With r2SCAN meta-GGA, we obtain for ThNH (space group R-3m, rhombohedral) a mean atomic volume of 15.2 Å^3/atom. With r²SCANh, we obtain for SrZn7Sc16O32 (space group P-43m) a mean atomic volume of 12.1 Å^3/atom. Calculations on NaY4Th3As6Te2 (space group R-3m) with r2SCAN meta-GGA yield a mean atomic volume of 27.1 Å^3/atom. Calculations on BaLaH2OCl (space group P4/nmm, tetragonal) with r²SCAN+rVV10 yield a mean atomic volume of 19.2 Å^3/atom. Calculations on magnesium selenide (MgSe) (space group Cmcm, orthorhombic) with r²SCAN+rVV10 yield a mean atomic volume of 22.1 Å^3/atom. Calculations on Sc8Zr4Co2RuSnGe2 (space group Immm, orthorhombic) with r2SCAN meta-GGA yield a mean atomic volume of 20.5 Å^3/atom. With r²SCAN+rVV10, we obtain for CdSn2As2 (space group R-3m, rhombohedral) a mean atomic volume of 24.2 Å^3/atom. With r²SCANh, we obtain for Zn16ReP7N24 (space group Cm, monoclinic) a mean atomic volume of 10.6 Å^3/atom. With HSE06 hybrid DFT, we obtain for SrTa4O11 (space group P6_322, hexagonal) a mean atomic volume of 13.1 Å^3/atom. In experiments on SrTa4O11 (P6322), the volume is 13.05 Å³/atom (295 K, diffraction). With r2SCAN meta-GGA, we obtain for In3Ga2Al4As9 (space group Imm2, orthorhombic) a mean atomic volume of 24.5 Å^3/atom. With r2SCAN meta-GGA, we obtain for Mg2IrCu3 (space group P63/mmc) a mean atomic volume of 14.5 Å^3/atom. With r2SCAN meta-GGA, we obtain for TiSn2O4 (space group P4_2/mbc, tetragonal) a mean atomic volume of 15.4 Å^3/atom. Calculations on Ca2CoAlCr2O8 (space group P2_1/c, monoclinic) with r2SCAN meta-GGA yield a mean atomic volume of 9.8 Å^3/atom. Calculations on NaLi5O3 (space group P4/nmm, tetragonal) with r2SCAN meta-GGA yield a mean atomic volume of 8.6 Å^3/atom. Calculations on CsVTeO6 (space group Ima2, orthorhombic) with r2SCAN meta-GGA yield a mean atomic volume of 14.2 Å^3/atom. Calculations on ordered Sn1.5Ge1.5N4 (space group R-3m, rhombohedral) with r2SCAN meta-GGA yield a mean atomic volume of 11.6 Å^3/atom.